Simulation summary

Calculations on orthorhombic MnRhNiIn (space group No. 47) with SevenNet-0 (machine-learned potential) (remark: without LO-TO splitting) yield a highest zone-center phonon frequency of 221 cm⁻¹.

With HSE, we obtain for cubic PdAuSn (space group No. 216) a calculated band gap of 0.00 eV.

Calculations on scheelite-type LuVO4 (space group I41/a) with mTASK yield a hole mass (harmonic mean over directions) of 2.476 m_e.

Calculations on tetragonal EuCo4P3 (space group No. 123) (on the lattice of EuCu4P3) with r²SCAN yield an elastic constant C13 of 19.54 GPa, an elastic constant C33 of 64.23 GPa, an elastic constant C44 of 55.44 GPa, a largest spin moment on one atom of 6.723 μB, a Poisson's ratio (Hill average) of 0.060 and a longitudinal speed of sound in a polycrystal of 4.138 km/s.

With GGA-PBEsol, we obtain for Gd3Cd7 (space group Cmmm) a volume of 23.0 Å³ per atom.

With PET-OMat-S (machine-learned potential), we obtain for orthorhombic Ti6CrSb2 (space group No. 38) a formation energy of -0.31 eV per atom.

With PBEsol+DMFT, we obtain for tetragonal Ca2LuRuO6 (space group No. 123) a largest lasting moment of a d shell in the paramagnet of 2.235 μB and a largest instantaneous moment of a d shell of 2.579 μB.

Calculations on orthorhombic Sc7Ni2Te2 (space group No. 44) (+3% uniaxial strain along [100], other dimensions held) with r²SCAN yield a mean distance to the nearest neighbour of 2.743 Å, a shortest distance from Ni to its first shell of neighbours of 2.616 Å and a longest distance from Ni to its first shell of neighbours of 3.038 Å.

With r²SCAN, we obtain for rhombohedral LiRuO3 (space group No. 148) a density of 4.925 g/cm³, a mean distance to the nearest neighbour of 1.963 Å, a lattice constant a of 5.162 Å, a lattice constant c of 13.68 Å and a mean distance from the Li site to its 6 nearest neighbours of 2.201 Å.

Calculations on trigonal Mg3HgZn4Te8 (space group No. 156) with r²SCAN yield a hole mass (harmonic mean over directions) of 0.317 m_e.

Calculations on monoclinic HfSnS4 (space group No. 12) with TM (remark: doubtful: it includes the strain energy of another functional's geometry) yield a formation energy of -1.06 eV per atom.

Calculations on CaMn2O5 (space group Pmmn) (on the lattice of CaV2O5) with BEEF-vdW yield a calculated band gap of 0.00 eV.

Calculations on Ga7As4Sb3 (space group R3) (on the lattice of In7As4Sb3) with SevenNet-l3i5 (machine-learned potential) yield an elastic constant C44 of 19.69 GPa, a Poisson's ratio (Hill average) of 0.096, a longitudinal speed of sound in a polycrystal of 3.349 km/s, a transverse speed of sound in a polycrystal of 2.239 km/s and an elastic Debye temperature of 228.4 K.

Calculations on monoclinic As4Se5 (space group No. 11) (on the lattice of As4S5) with rev-vdW-DF2 yield a calculated smallest direct gap of 0.877 eV.

Calculations on TaNbZn6 (space group P4/mmm) with HSE12s yield a volume of 15.2 Å³ per atom.

Calculations on tetragonal Mg4VO5 (space group No. 87) (spins up-up-down) with HSE yield a net magnetic moment of 0.10 μB per atom.

Calculations on orthorhombic Rb4ZrTiP4 (space group No. 23) with r²SCAN yield a transverse speed of sound in a polycrystal of 1.718 km/s and an elastic Debye temperature of 178.3 K.

Calculations on monoclinic Ta2WMo6 (space group No. 12) (+2% uniaxial strain along [001], other dimensions held) with MACE-MPA-0 (machine-learned potential) yield an energy relative to the unstrained cell of 9.497 meV/atom and a uniaxial stress, positive in tension of 9.099 GPa.

With r²SCAN, we obtain for tetragonal VNi7Ge2 (space group No. 139) (at 6 GPa) a volume of 11.9 Å³ per atom.

With HSE, we obtain for monoclinic LiLa2RuO6 (space group No. 12) (-3.6% biaxial strain in the (001) plane) a volume of 11.5 Å³ per atom. In experiments on unstrained LiLa2RuO6 (P21/c), the volume is 12.20 Å³/atom (diffraction).

Calculations on rhombohedral BaZrP2 (space group No. 166) with rev-vdW-DF2 yield a lowest optical phonon at the zone centre (negative if imaginary) of 100.1 cm⁻¹.

With GGA-PBEsol, we obtain for rhombohedral MgCrBr6 (space group No. 148) a density of 4.649 g/cm³, a mean distance to the nearest neighbour of 2.479 Å, a lattice constant a of 6.362 Å, a lattice constant c of 16.99 Å and a mean distance from the Br site to its 2 nearest neighbours of 2.559 Å.

With MACE-MPA-0 (machine-learned potential), we obtain for Y4HfPt5 (space group P4/mmm) a lowest optical phonon at the zone centre (negative if imaginary) of 26.38 cm⁻¹.

Calculations on tetragonal V2NbGa2 (space group No. 127) with GGA-PBEsol (remark: without LO-TO splitting) yield a highest zone-center phonon frequency of 349 cm⁻¹.